First-principles data

GGA-PBEsol run on CaSnC4N4S4 (space group C2, no. 5), on the lattice of CaPbC4N4S4 finished: calculated min. direct gap = 2.515 eV
GGA-PBEsol run on LaAgAlIn (space group F-43m, no. 216) (remark: without LO-TO splitting) finished: highest phonon wavenumber at q = 0 (without LO–TO splitting) = 215 1/cm
GGA-PBEsol run on α-tin(II) sulfide (space group Pnma, no. 62), +2% biaxial strain in the (100) plane (remark: doubtful: it relaxed to a cell whose proportions differ from the given one's by over 8%) finished: strain energy per atom = 4.532 meV/atom, mean in-plane stress (negative in compression) = 1.622 GPa
GGA-PBEsol run on Ga3AlP2Bi2 (space group R3m) finished: atomic volume = 25.7 Å3/atom
r²SCAN run on K2NiF4-type rubidium tetrafluorozincate finished: ρ = 4.443 g cm⁻³, average nearest-neighbor distance = 2.260 Å, unit-cell parameter a = 4.132 Å, c-axis length = 13.67 Å, ⟨d⟩ from the Zn site to its 6 NNs = 2.047 Å; vs experiment: a = 4.104, c = 13.28 Å (K2NiF4 type)
GGA-PBEsol run on Mo5Sn (space group Cmmm) finished: room-temperature resistivity = 35.3 μΩ·cm
r2SCAN+D3(BJ)-ATM+SOC run on ordered In0.8Ga0.2As (space group Imm2, no. 44), -1% uniaxial strain along [100] (remark: doubtful: the gap is so narrow that the bands may be crossed or inverted) finished: calculated min. direct gap = 0.050 eV; vs experiment: In0.8Ga0.2As (alloy, zinc blende, F-43m): band gap = 0.52 eV (film, 300 K, photoluminescence)
GGA-PBEsol run on Ga2Al2As3Sb (space group Fmm2) finished: formation energy per atom = -0.29 eV/atom
AM05 run on ordered Ga1.5Al0.5NAs (space group Cm, no. 8) finished: average DOS within approximately ±0.2 eV of the Fermi level = 0.122 states/eV per atom
MS-B86bl run on In2BC2 (space group I4/mmm, no. 139) finished: average DOS within approximately ±0.2 eV of the Fermi level = 0.150 states/eV per atom
PBEsol+D3(BJ) run on SrMg6Ga2 (space group P4/mmm, no. 123) finished: average DOS within approximately ±0.4 eV of the Fermi level = 0.378 states/eV per atom
HSE run on B7N6As (space group R3m, no. 160) finished: calculated VBM–CBM gap = 0.00 eV
GGA-PBEsol run on Pb2CGe (space group P-4m2) finished: average DOS within approximately ±0.2 eV of the Fermi level = 0.242 states/eV per atom, Voigt–Reuss–Hill shear modulus = 19.17 GPa, E_VRH = 51.84 GPa, second-order elastic constant C11 = 80.11 GPa, second-order elastic constant C12 = 50.73 GPa, second-order elastic constant C13 = 48.22 GPa
GGA-PBEsol run on ordered Mg0.5Cd0.5Te0.5S0.5 (space group Pm, no. 6) finished: atomic volume = 28.3 Å3/atom
PET-MAD-S 1.6 (machine-learned potential) run on SrMgPdGe2 (space group I-4m2, no. 119) finished: second-order elastic constant C44 = 47.04 GPa, Hill-averaged Poisson ratio = 0.263, polycrystalline longitudinal sound velocity = 4.452 km/s, transverse wave speed cT in a polycrystalline solid = 2.525 km/s, elastic Debye temperature θD = 303.6 K
HSE run on Al3BP3Sb (space group Amm2) finished: calculated VBM–CBM gap = 1.36 eV